Calculations on β-zinc diphosphide (space group P21/c) with DFT-HSE06 yield a calculated lowest direct bandgap of 1.44 eV. When it is measured, the band gap is 1.6 eV (a direct gap, at an unstated temperature, from exciton absorption spectra).
With DFT-HSE06, we obtain for Zn3TeO6 (zinc orthotellurate) (space group Ia-3) a calculated lowest direct bandgap of 2.95 eV.
With DFT-HSE06, we obtain for Gd3O(CO3)3(OH) (space group R3) a calculated lowest direct bandgap of 6.67 eV, a density ρ of 5.56 g cm⁻³ and a decomposition energy (negative if stable) of 43 meV/atom.
Calculations on NiAs-type magnesium selenide with DFT-r2SCAN yield a calculated lowest direct bandgap of 3.26 eV. In experiments on MgSe (zinc blende, F-43m), the band gap is 4.05 eV (300 K).
Calculations on SnGe3O6 (space group R3) with DFT-r2SCAN yield a calculated lowest direct bandgap of 3.66 eV.
Calculations on HgSrTe2 (space group I4/mcm) with DFT-HSE06 yield a calculated lowest direct bandgap of 1.43 eV.
With DFT-HSE06, we obtain for Al32AsP31 (space group Pm) a calculated lowest direct bandgap of 2.08 eV.